Simulation summary

revPBE predicts that the (100) face of FeB-type YPt (space group Pnma) (10.4 Å thick film) has an electron work function of 2.36 eV.
SevenNet-0 (machine-learned potential) gives CoCuGa3 (space group P3m1) (remark: without LO-TO splitting) a highest phonon wavenumber at q = 0 (without LO–TO splitting) of 231 cm-1.
DFT (PBE) predicts that Co-site Pd (Pd_{Co}) (next to 4 Si and 4 V) in Co3V2Si4 (space group P-3m1) (x_Pd = 8.33%) has a density of states within about 0.4 eV of the Fermi energy of 0.511 states/eV per atom.
PBE+D3(BJ) gives Cl substituting for O (next to 1 Ge and 2 Si) in GeSiO4 (space group Cmmm) (1 in 16) a computed largest E_g near the Fermi energy of 1.595 eV and a computed energy gap between occupied and unoccupied states of 0.000 eV.
rev-vdW-DF2 gives an ultrathin sheet of Sn2CuO3 (space group P4/nmm) (2-layer) a density of states within about 0.2 eV of the Fermi energy of 0.207 states/eV per atom.
DFT (PBEsol) predicts that Hg substituting for Al in rock-salt AlAs (space group Fm-3m) (1 in 16) has a density of states within about 0.4 eV of the Fermi energy of 0.400 states/eV per atom.
PBE+D3 gives the (11-20) face of La2AgCuSi2 (space group P-6m2) (8.5 Å thick film) (remark: doubtful: it includes the strain energy of another functional's geometry) a surface formation energy of 1.48 J/m^2.
DFT (PBE) predicts that Cs2PtCl3Br3 (space group R3m) has an elastic constant C44 of 4.27 GPa and an ω_max(Γ) of the simulation cell of 300.9 cm-1.
PBE+D3(BJ) gives Se-site P (P_{Se}) (site 2 of 2) in Bi3TeSe2 (space group P-3m1) (x_P = 8.33%) a computed energy gap between occupied and unoccupied states of 0.000 eV.
DFT (LDA) gives the (110) face of tetragonal LaC2 (8.4 Å thick film) a density of states within about 0.2 eV of the Fermi energy of 0.279 states/eV per atom.
hybrid DFT (HSE06) predicts that an ultrathin sheet of CdCl2 (space group R-3m) (2-layer) has a computed direct gap E_g,dir of 4.941 eV. In experiments on bulk CdCl2 (R-3m), the band gap is 6.4 eV (single crystal, near-normal-incidence reflectance).
MACE-MPA-0 (machine-learned potential) gives Al-site Fe (Fe_{Al}) in B2 IrAl (substitution level 1/16) a ΔE_sub of 1.91 eV.